Relaxed structures from a DFT study of Sc on Nb's site in LiNbO3 (R3c)

They can include metastable forms and reference structures, such as a clean host or a free molecule. Learned potentials proposed many of the starting structures, and made any amorphous part.

A periodic cell (Li16Nb15O48Sc, charge -1, net moment 1 μB), relaxed in DD-RSH-CAM with forces of up to 0.13 eV/Å left:
80
Lattice="-5.1376 -8.8986 0 -10.2753 0 0 -5.1376 -2.9662 -9.2559" pbc="T T T"
Nb -17.975 -10.369 -8.555
Nb -12.853 -10.403 -8.555
Nb -15.406 -5.972 -8.548
Nb -10.275 -5.908 -8.548
O -14.482 -10.616 -7.672
O -9.317 -10.554 -7.698
O -17.358 -8.858 -7.664
O -12.204 -8.895 -7.664
O -14.391 -7.268 -7.671
O -9.245 -7.217 -7.691
O -11.878 -6.19 -7.654
O -14.716 -4.488 -7.729
O -9.653 -4.417 -7.663
O -11.828 -2.771 -7.679
O -6.741 -2.81 -7.73
O -6.745 -6.175 -7.645
Li -10.216 -8.834 -7.1
Li -15.427 -8.923 -6.968
Li -12.81 -4.444 -6.925
Li -7.667 -4.445 -6.913
Sc -5.097 -3.079 -6.387
Nb -12.851 -7.45 -6.236
Nb -7.736 -7.42 -6.221
Nb -10.278 -2.967 -6.229
O -13.88 -8.731 -5.36
O -8.758 -8.742 -5.385
O -11.223 -7.744 -5.355
O -11.252 -4.282 -5.37
O -16.045 -10.353 -5.348
O -16.385 -7.658 -5.332
O -13.439 -5.96 -5.34
O -8.372 -5.942 -5.342
O -6.243 -4.361 -5.302
O -13.68 -3.267 -5.295
O -8.674 -3.185 -5.335
O -11.079 -10.374 -5.218
Li -12.894 -1.525 -4.7
Li -5.162 -5.92 -4.645
Li -10.274 -5.84 -4.572
Li -7.828 -1.491 -4.59
Nb -12.881 -4.374 -3.956
Nb -7.6 -4.43 -3.958
Nb -15.433 -8.886 -3.92
Nb -10.27 -8.845 -3.872
O -11.784 -5.729 -3.072
O -9.254 -1.282 -3.053
O -4.154 -1.307 -3.072
O -11.877 -9.078 -2.969
O -6.764 -9.13 -3.028
O -14.807 -7.388 -3.04
O -9.611 -7.372 -3.016
O -6.697 -5.749 -2.992
O -9.31 -4.697 -3.047
O -4.188 -4.697 -3.021
O -12.212 -2.925 -2.996
O -7.071 -2.899 -3.036
Li -10.231 -2.996 -2.376
Li -7.704 -7.377 -2.274
Li -12.799 -7.338 -2.322
Li -5.125 -2.962 -2.314
Nb -10.278 -5.87 -1.655
Nb -5.143 -5.929 -1.607
Nb -7.713 -1.47 -1.597
Nb -2.555 -1.481 -1.606
O -8.342 -8.857 -0.755
O -11.298 -7.182 -0.754
O -8.714 -2.786 -0.754
O -13.473 -8.87 -0.715
O -6.148 -7.228 -0.734
O -13.793 -6.155 -0.731
O -8.669 -6.161 -0.726
O -10.896 -4.378 -0.732
O -5.748 -4.413 -0.719
O -3.594 -2.765 -0.737
O -11.24 -1.697 -0.701
O -6.095 -1.712 -0.7
Li -5.144 -8.878 -0.023
Li -10.295 -8.842 -0.026
Li -7.703 -4.479 -0.048
Li -2.573 -4.445 -0.015

A periodic cell (Li16Nb15O48Sc, charge -2), relaxed in DD-RSH-CAM with forces of up to 0.16 eV/Å left:
80
Lattice="-5.1376 -8.8986 0 -10.2753 0 0 -5.1376 -2.9662 -9.2559" pbc="T T T"
Li -5.144 -2.965 -9.2
Nb -17.977 -10.366 -8.548
Nb -12.86 -10.379 -8.547
Nb -15.406 -5.944 -8.548
Nb -10.276 -5.93 -8.524
O -14.49 -10.601 -7.673
O -9.312 -10.562 -7.707
O -17.347 -8.853 -7.669
O -12.241 -8.856 -7.669
O -14.41 -7.248 -7.668
O -9.284 -7.232 -7.651
O -6.767 -6.177 -7.675
O -11.902 -6.149 -7.655
O -14.768 -4.456 -7.705
O -9.648 -4.422 -7.651
O -11.827 -2.77 -7.669
O -6.754 -2.783 -7.707
Li -15.411 -8.901 -6.971
Li -10.304 -8.954 -6.917
Li -12.882 -4.385 -6.925
Li -7.641 -4.45 -6.93
Sc -5.141 -2.964 -6.286
Nb -12.847 -7.403 -6.22
Nb -7.718 -7.417 -6.221
Nb -10.272 -2.97 -6.219
O -8.36 -5.931 -5.35
O -16.037 -10.346 -5.342
O -10.917 -10.22 -5.301
O -13.857 -8.712 -5.344
O -8.685 -8.724 -5.344
O -16.363 -7.639 -5.334
O -11.24 -7.596 -5.343
O -13.494 -5.919 -5.34
O -11.239 -4.274 -5.349
O -6.247 -4.344 -5.303
O -13.672 -3.235 -5.301
O -8.662 -3.155 -5.333
Li -12.815 -10.365 -4.68
Li -5.166 -5.906 -4.675
Li -12.856 -1.514 -4.697
Li -10.276 -5.932 -4.589
Nb -10.318 -8.988 -3.953
Nb -12.901 -4.368 -3.953
Nb -7.611 -4.434 -3.955
Nb -15.414 -8.896 -3.915
O -9.68 -7.388 -3.071
O -11.835 -5.723 -3.068
O -9.316 -4.698 -3.072
O -11.918 -9.117 -2.989
O -6.759 -9.122 -3.027
O -14.796 -7.387 -3.026
O -6.702 -5.758 -2.988
O -4.206 -4.672 -3.011
O -12.212 -2.926 -2.987
O -7.079 -2.925 -3.005
O -9.278 -1.291 -3.026
O -4.136 -1.31 -3.007
Li -12.805 -7.364 -2.35
Li -7.769 -7.403 -2.348
Li -10.253 -3.027 -2.345
Li -5.136 -2.968 -2.296
Nb -10.279 -5.932 -1.701
Nb -5.146 -5.935 -1.594
Nb -7.713 -1.474 -1.593
Nb -2.567 -1.481 -1.595
O -11.304 -7.212 -0.76
O -8.662 -6.183 -0.754
O -10.871 -4.408 -0.759
O -13.471 -8.875 -0.705
O -8.342 -8.861 -0.736
O -6.137 -7.227 -0.71
O -13.785 -6.146 -0.731
O -5.755 -4.414 -0.708
O -8.715 -2.793 -0.739
O -3.583 -2.773 -0.709
O -11.234 -1.7 -0.702
O -6.094 -1.71 -0.7
Li -10.299 -8.858 -0.031
Li -7.73 -4.481 -0.041
Li -12.805 -4.446 -0.037

A periodic cell (Li16Nb15O48Sc, charge +2, net moment 2 μB), relaxed in DD-RSH-CAM with forces of up to 0.36 eV/Å left:
80
Lattice="-5.1376 -8.8986 0 -10.2753 0 0 -5.1376 -2.9662 -9.2559" pbc="T T T"
Nb -17.997 -10.356 -8.57
Nb -15.378 -6.011 -8.566
Nb -10.266 -5.93 -8.564
Nb -12.909 -10.382 -8.522
O -9.392 -10.548 -7.811
O -14.567 -4.543 -7.772
O -17.39 -8.842 -7.654
O -14.376 -7.285 -7.66
O -9.214 -7.185 -7.665
O -11.874 -6.265 -7.668
O -6.919 -2.907 -7.71
O -14.537 -10.593 -7.641
O -12.189 -8.954 -7.583
O -6.685 -6.101 -7.598
O -9.774 -4.397 -7.644
O -11.918 -2.761 -7.643
Li -10.222 -8.786 -7.171
Li -12.692 -4.587 -7.122
Li -7.927 -4.482 -6.997
Li -15.42 -8.893 -6.943
Sc -5.218 -3.135 -6.813
Nb -12.834 -7.452 -6.215
Nb -7.674 -7.411 -6.238
Nb -10.349 -2.91 -6.229
O -8.294 -5.845 -5.37
O -11.485 -4.172 -5.357
O -16.072 -10.307 -5.328
O -13.86 -8.723 -5.333
O -8.716 -8.632 -5.301
O -11.208 -7.752 -5.326
O -16.35 -7.634 -5.332
O -13.408 -5.896 -5.341
O -6.118 -4.395 -5.302
O -8.761 -3.231 -5.337
O -4.031 -2.467 -5.181
O -5.16 -1.833 -5.134
Li -10.246 -5.91 -4.725
Li -15.339 -5.96 -4.594
Li -7.954 -1.535 -4.498
Li -7.609 -10.223 -4.45
Nb -15.408 -8.867 -3.918
Nb -7.782 -4.507 -3.873
Nb -10.184 -8.791 -3.824
Nb -12.761 -4.566 -3.821
O -11.84 -9.2 -3.113
O -4.214 -4.67 -3.123
O -7.095 -2.943 -3.129
O -6.725 -9.134 -2.998
O -14.804 -7.358 -3.03
O -9.595 -7.319 -2.953
O -11.831 -5.838 -2.969
O -6.757 -5.743 -2.975
O -9.413 -4.689 -3.018
O -12.271 -2.967 -3.027
O -9.256 -1.279 -3.049
O -4.074 -1.201 -2.934
Li -5.118 -2.961 -2.37
Li -12.862 -7.491 -2.295
Li -7.632 -7.434 -2.261
Li -10.285 -2.919 -2.342
Nb -5.147 -5.92 -1.603
Nb -7.681 -1.525 -1.631
Nb -10.245 -5.929 -1.52
Nb -2.567 -1.474 -1.548
O -13.409 -8.864 -0.808
O -13.778 -6.138 -0.758
O -8.681 -2.831 -0.794
O -8.33 -8.836 -0.722
O -11.267 -7.23 -0.694
O -6.152 -7.208 -0.728
O -10.918 -4.413 -0.693
O -5.735 -4.401 -0.724
O -3.558 -2.777 -0.677
O -11.183 -1.716 -0.737
O -6.07 -1.736 -0.728
O -8.637 -6.127 -0.649
Li -15.363 -8.877 -0.52
Li -2.608 -4.454 -0.016
Li -7.651 -4.421 -0.01
Li -5.167 -0.02 -0.016

A periodic cell (Li16Nb15O48Sc, charge +2, net moment 2 μB), relaxed in HSE06 with forces of up to 0.13 eV/Å left:
80
Lattice="-5.1376 -8.8986 0 -10.2753 0 0 -5.1376 -2.9662 -9.2559" pbc="T T T"
Nb -18.002 -10.361 -8.563
Nb -15.375 -6.011 -8.574
Nb -10.264 -5.932 -8.565
Nb -12.906 -10.377 -8.521
O -9.402 -10.543 -7.795
O -14.534 -4.544 -7.777
O -17.369 -8.836 -7.656
O -14.381 -7.306 -7.667
O -9.22 -7.202 -7.661
O -11.884 -6.257 -7.671
O -6.932 -2.922 -7.701
O -14.547 -10.575 -7.645
O -12.169 -8.949 -7.582
O -6.696 -6.081 -7.608
O -9.755 -4.394 -7.645
O -11.917 -2.78 -7.647
Li -10.224 -8.798 -7.15
Li -12.684 -4.583 -7.112
Li -7.926 -4.485 -6.988
Li -15.42 -8.892 -6.939
Sc -5.223 -3.165 -6.813
Nb -12.839 -7.448 -6.216
Nb -7.667 -7.415 -6.239
Nb -10.345 -2.906 -6.227
O -13.44 -5.884 -5.355
O -8.308 -5.842 -5.373
O -11.472 -4.192 -5.359
O -16.096 -10.302 -5.332
O -13.849 -8.75 -5.341
O -8.7 -8.653 -5.298
O -11.196 -7.728 -5.327
O -16.327 -7.618 -5.337
O -6.125 -4.413 -5.306
O -8.741 -3.207 -5.339
O -4.031 -2.481 -5.184
O -5.169 -1.836 -5.133
Li -10.244 -5.91 -4.72
Li -15.341 -5.956 -4.591
Li -7.932 -1.537 -4.502
Li -7.625 -10.228 -4.443
Nb -15.406 -8.871 -3.916
Nb -7.777 -4.5 -3.877
Nb -10.19 -8.787 -3.824
Nb -12.771 -4.565 -3.827
O -11.863 -9.174 -3.112
O -4.237 -4.652 -3.13
O -7.064 -2.932 -3.134
O -9.261 -1.298 -3.051
O -6.736 -9.121 -2.997
O -14.782 -7.357 -3.029
O -9.576 -7.306 -2.963
O -11.846 -5.854 -2.976
O -6.764 -5.764 -2.979
O -9.423 -4.668 -3.031
O -12.264 -2.956 -3.037
O -4.092 -1.213 -2.924
Li -5.113 -2.958 -2.361
Li -12.863 -7.488 -2.282
Li -7.638 -7.434 -2.251
Li -10.293 -2.92 -2.336
Nb -5.151 -5.918 -1.605
Nb -7.681 -1.524 -1.631
Nb -10.247 -5.928 -1.526
Nb -2.564 -1.474 -1.546
O -13.425 -8.859 -0.802
O -13.772 -6.127 -0.755
O -8.677 -2.851 -0.797
O -8.345 -8.836 -0.716
O -11.257 -7.247 -0.698
O -6.15 -7.22 -0.722
O -8.627 -6.108 -0.653
O -10.941 -4.407 -0.704
O -5.755 -4.394 -0.733
O -3.549 -2.799 -0.68
O -11.167 -1.703 -0.733
O -6.06 -1.72 -0.733
Li -15.364 -8.874 -0.519
Li -2.606 -4.456 -0.007
Li -7.651 -4.426 -0.003
Li -5.164 -0.021 -0.009

A periodic cell (Li16Nb15O48Sc, charge +1, atomic moments summing to 0.8 μB), relaxed in r2SCAN with forces of up to 0.43 eV/Å left:
80
Lattice="-5.1376 -8.8986 0 -10.2753 0 0 -5.1376 -2.9662 -9.2559" pbc="T T T"
Li -12.783 -7.387 -9.239
Li -7.718 -7.434 -9.223
Nb -18.009 -10.366 -8.577
Nb -15.395 -6.013 -8.588
Nb -10.243 -5.927 -8.559
Nb -12.879 -10.375 -8.521
O -9.421 -10.609 -7.768
O -14.526 -4.54 -7.766
O -14.573 -10.531 -7.658
O -17.326 -8.84 -7.663
O -14.399 -7.355 -7.673
O -9.257 -7.301 -7.683
O -11.923 -6.215 -7.677
O -6.775 -6.104 -7.661
O -6.906 -2.954 -7.722
O -11.883 -2.842 -7.699
O -12.11 -8.925 -7.569
O -9.666 -4.392 -7.632
Li -10.202 -8.886 -7.107
Li -12.7 -4.557 -7.108
Li -15.444 -8.884 -6.92
Li -7.842 -4.504 -6.881
Sc -5.279 -3.28 -6.665
Nb -12.844 -7.428 -6.221
Nb -7.701 -7.402 -6.234
Nb -10.339 -2.893 -6.246
O -8.469 -5.891 -5.387
O -13.522 -5.842 -5.37
O -6.257 -4.434 -5.375
O -11.486 -4.214 -5.395
O -16.152 -10.276 -5.347
O -13.842 -8.795 -5.35
O -8.695 -8.738 -5.309
O -11.176 -7.683 -5.318
O -16.303 -7.575 -5.34
O -8.711 -3.151 -5.33
O -4.006 -2.482 -5.169
O -5.191 -1.825 -5.123
Li -10.228 -5.861 -4.617
Li -5.152 -5.885 -4.629
Li -7.928 -1.519 -4.477
Li -7.637 -10.23 -4.438
Nb -7.64 -4.469 -3.987
Nb -15.403 -8.853 -3.917
Nb -10.191 -8.797 -3.83
Nb -12.785 -4.556 -3.842
O -11.915 -9.145 -3.125
O -9.423 -4.689 -3.092
O -4.273 -4.601 -3.117
O -12.221 -2.922 -3.055
O -7.028 -2.897 -3.093
O -9.281 -1.348 -3.063
O -6.785 -9.083 -3.008
O -14.706 -7.336 -3.033
O -9.5 -7.319 -2.968
O -11.853 -5.897 -3.018
O -6.729 -5.828 -3.012
O -4.125 -1.268 -2.901
Li -10.257 -2.977 -2.388
Li -5.116 -2.947 -2.321
Li -12.817 -7.478 -2.246
Li -7.632 -7.422 -2.241
Nb -10.195 -5.885 -1.582
Nb -5.148 -5.914 -1.614
Nb -7.69 -1.525 -1.631
Nb -2.548 -1.466 -1.548
O -13.475 -8.829 -0.815
O -13.736 -6.092 -0.752
O -10.988 -4.372 -0.757
O -8.677 -2.904 -0.792
O -8.391 -8.81 -0.725
O -11.245 -7.257 -0.75
O -6.134 -7.264 -0.715
O -8.56 -6.065 -0.665
O -5.806 -4.369 -0.748
O -3.534 -2.852 -0.691
O -11.12 -1.654 -0.728
O -6.03 -1.673 -0.718
Li -15.348 -8.858 -0.282
Li -10.318 -8.874 -0.015

A periodic cell (Li16Nb15O48Sc, charge -1, atomic moments summing to 0.8 μB), relaxed in r2SCAN:
80
Lattice="-5.1376 -8.8986 0 -10.2753 0 0 -5.1376 -2.9662 -9.2559" pbc="T T T"
Li -12.846 -7.427 -9.252
Li -15.398 -2.978 -9.236
Nb -17.999 -10.356 -8.552
Nb -12.863 -10.369 -8.552
Nb -15.405 -5.934 -8.553
Nb -10.263 -5.937 -8.546
O -14.556 -10.548 -7.679
O -9.393 -10.513 -7.724
O -17.291 -8.825 -7.673
O -12.169 -8.84 -7.664
O -14.421 -7.304 -7.666
O -9.299 -7.305 -7.659
O -11.953 -6.124 -7.684
O -6.824 -6.12 -7.694
O -14.698 -4.419 -7.7
O -9.609 -4.391 -7.655
O -6.805 -2.879 -7.724
O -11.891 -2.845 -7.655
Li -12.852 -4.49 -6.993
Li -15.422 -8.878 -6.942
Li -10.292 -8.932 -6.907
Li -7.71 -4.475 -6.923
Sc -5.24 -2.952 -6.366
Nb -12.841 -7.396 -6.227
Nb -7.708 -7.407 -6.232
Nb -10.289 -2.936 -6.245
O -16.103 -10.298 -5.353
O -8.423 -5.881 -5.377
O -13.539 -5.847 -5.368
O -11.334 -4.299 -5.376
O -10.976 -10.221 -5.337
O -13.832 -8.771 -5.349
O -8.667 -8.768 -5.341
O -16.302 -7.58 -5.346
O -11.178 -7.548 -5.347
O -6.222 -4.382 -5.332
O -13.667 -3.055 -5.287
O -8.651 -3.121 -5.334
Li -5.146 -5.896 -4.675
Li -12.826 -10.378 -4.63
Li -7.671 -10.321 -4.579
Li -10.25 -5.949 -4.579
Nb -10.309 -8.983 -3.966
Nb -7.625 -4.444 -3.964
Nb -15.397 -8.881 -3.92
Nb -12.816 -4.463 -3.883
O -9.614 -7.373 -3.064
O -9.386 -4.666 -3.092
O -4.252 -4.589 -3.067
O -11.96 -9.07 -3.009
O -6.803 -9.077 -3.041
O -14.714 -7.341 -3.04
O -11.87 -5.845 -3.039
O -6.723 -5.831 -3.007
O -12.128 -2.93 -3
O -7.026 -2.898 -3.026
O -9.292 -1.354 -3.032
O -4.123 -1.397 -3.044
Li -12.823 -7.422 -2.276
Li -7.748 -7.433 -2.339
Li -10.235 -3.022 -2.311
Li -5.143 -2.963 -2.289
Nb -10.232 -5.951 -1.66
Nb -5.152 -5.938 -1.611
Nb -7.706 -1.477 -1.603
Nb -2.561 -1.48 -1.599
O -13.731 -6.088 -0.75
O -10.922 -4.398 -0.759
O -13.532 -8.835 -0.73
O -8.407 -8.839 -0.748
O -11.268 -7.281 -0.738
O -6.106 -7.296 -0.708
O -8.572 -6.123 -0.743
O -5.816 -4.386 -0.732
O -8.688 -2.858 -0.74
O -3.552 -2.847 -0.713
O -11.165 -1.652 -0.725
O -6.027 -1.663 -0.719
Li -10.299 -8.886 -0.016
Li -12.797 -4.455 -0.008
